Simulation summary

formula  space group  system  observed  method  remark  result
Al₃N₆NbZr₂  P3m1, trigonal  -  -  revPBE  doubtful: it includes the strain energy of another functional's geometry  heat of formation -1.3 eV per atom
O₄Ru₃  Fd3̄m, cubic  on the lattice of Fe3O4  -  LDA+U  -  total magnetic moment per atom 0.1 μ_B/atom
Co₂Fe₂Ni₇Pt  Pmm2, orthorhombic  +3% biaxial strain in the (001) plane  -  DFT (PBE)  -  calculated bandgap energy 0.0 eV
tetragonal perovskite BaO₃Ti  -  +1% uniaxial strain along [001]  unstrained BaO3Ti (perovskite, P4mm): density = 6.02 g/cm³; unstrained BaO3Ti (tetragonal perovskite, P4mm): a = 3.99, c = 4.03 Å (298 K, diffraction)  DFT (PBE)  -  unit cell dimension a 3.983 Å; volumetric mass density 5.780 g/cm^3; average nearest-neighbor distance ⟨d_NN⟩ 2.089 Å; smallest first-neighbour distance of oxygen 1.817 Å; longest O–X distance (X = first-shell neighbor) 2.002 Å; average lateral strain -0.209 %
S₄VZr  P3̄m1, trigonal  +1% biaxial strain in the (0001) plane  -  PBE+D3(BJ)  -  unit cell dimension a 3.482 Å; unit-cell edge length c 11.05 Å; volumetric mass density 3.869 g/cm^3; average nearest-neighbor distance ⟨d_NN⟩ 2.468 Å; smallest first-neighbour distance of zirconium 2.528 Å; longest Zr–X distance (X = first-shell neighbor) 2.528 Å
AlGaN₂  P3m1, trigonal  -  -  PBE0  -  calculated bandgap energy 5.1 eV
Ge₂SSe  -  atomically thin sheet  -  DFT (PBE)  -  electron affinity 3.3 eV
Ge₃Sn  P3m1, trigonal  -  -  PET-OMAD-S (machine-learned potential)  -  cell volume per atom 26 Å3/atom
SnGeO4  Cmmm  +1.2% uniaxial strain along [010]  -  GW (G0W0@PBE)  -  calculated direct gap E_g,dir 2.615 eV
BaS₂  C2/c, monoclinic  +3% biaxial strain in the (001) plane  BaS2 (C2/c): band gap = 2.7 eV (film, 295 K, optical transmission)  HSE06@PBE  -  calculated bandgap energy 2.7 eV
fergusonite NbO₄Y  -  -2.4% uniaxial strain along [100]  unstrained NbO4Y (C2/c): band gap = 4.1 eV (powder, absorption edge and luminescence excitation)  HSE06@PBE  -  calculated bandgap energy 5.4 eV
SnS2  -  sheet  -  DFT-LDA  -  ionization energy 6.9 eV
NbW3S8  Pmm2  +1.2% biaxial strain in the (010) plane  -  r²SCAN+D3(BJ)  -  longest S–X distance (X = first-shell neighbor) 2.467 Å; out-of-plane strain normal to (010) -0.363 %
Fe3PdPt3Ni5  Pmmm  -  -  EAM (force field)  doubtful: it relaxed to a cell whose proportions differ from the given one's by over 8%  cell volume per atom 12 Å3/atom
AuCl₃In₂  P3̄m1, trigonal  at 1.5 GPa  -  r²SCAN+rVV10+SOC  -  calculated bandgap energy 1.2 eV
wurtzite CdSe  -  -  bulk modulus = 53.4 GPa  r2SCAN meta-GGA  -  bulk elastic modulus 51 GPa
MgHgS2  R3m  -1.5% biaxial strain in the (0001) plane  -  HSE06@PBE  -  calculated direct gap E_g,dir 1.715 eV
GaIn₃N₄  P3m1, trigonal  -1% biaxial strain in the (0001) plane  -  DFT (PBEsol)  -  E_strained − E_unstrained 2.598 meV/atom; mean biaxial stress (tension positive) -2.745 GPa
TiV3O8  P2/m  -2.25% biaxial strain in the (001) plane  -  DFT (PBEsol)  -  unit cell dimension a 4.450 Å; b 2.779 Å; unit-cell edge length c 9.366 Å; volumetric mass density 4.711 g/cm^3; average nearest-neighbor distance ⟨d_NN⟩ 1.893 Å; smallest first-neighbour distance of vanadium 1.878 Å
O₉Pb₃SnTi₂  P4/mmm, tetragonal  -  -  DFT (PBEsol)  -  heat of formation -2.0 eV per atom
Mo₂Se₈TaW  Cm, monoclinic  +0.75% uniaxial strain along [001]  -  r²SCAN+rVV10  doubtful  N(E) within ~0.4 eV of E_F 0.254 states/eV per atom
Al₂AsSb  P4/mmm, tetragonal  -  -  PET-OMAD-S (machine-learned potential)  without LO-TO splitting  ω_max(Γ) 264 1/cm
PtZrTiS6  -  sheet  -  HSE06 hybrid DFT  -  calculated direct gap E_g,dir 1.958 eV
Nb₅Ti₂  C2/m, monoclinic  +1% biaxial strain in the (001) plane  -  DFT (PBE)  -  longest Nb–X distance (X = first-shell neighbor) 3.413 Å; out-of-plane strain normal to (001) -1.142 %
BiLa₂O₆Sc  Fm3̄m, cubic  -  -  DFT (PBE)  -  orientationally averaged effective hole mass (harmonic average) 0.602 m_0
Co₅Re₃  Pmm2, orthorhombic  -  -  DFT (PBEsol)  -  N(E) within ~0.2 eV of E_F 1.012 states/eV per atom; degree of spin polarisation around E_F -21.88 %; max. atomic spin moment m_s 1.311 μB
As₃CMo₂Nb₂  P3m1, trigonal  -  -  rev-vdW-DF2  -  cell volume per atom 15 Å3/atom
LiMg₁₀Pb  P6̄2m, hexagonal  -  -  DFT (PBE)  -  N(E) within ~0.4 eV of E_F 0.369 states/eV per atom
Ag₃CuNi₂Sn₂  Pm, monoclinic  +2% biaxial strain in the (001) plane  -  r2SCAN meta-GGA  -  N(E) within ~0.4 eV of E_F 0.414 states/eV per atom; E_strained − E_unstrained 5.107 meV/atom; mean biaxial stress (tension positive) 2.456 GPa
La3CoAl2O9  P4/mmm  -  -  MACE-MPA-0 (machine-learned potential)  -  stiffness matrix element C44 111.5 GPa; polycrystalline Poisson's ratio ν (Hill average) 0.259; polycrystalline longitudinal sound velocity 6.798 km/s; aggregate shear-wave velocity V_S 3.879 km/s; Debye temperature from elastic constants 572.6 K
GeSi₅  P3m1, trigonal  +1.5% biaxial strain in the (0001) plane  -  HSE06@PBE  -  calculated direct gap E_g,dir 1.744 eV
CoFeMnPd  Amm2, orthorhombic  +3% biaxial strain in the (001) plane, other dimensions held  -  DFT (PBE)  -  total magnetic moment per atom 2.2 μ_B/atom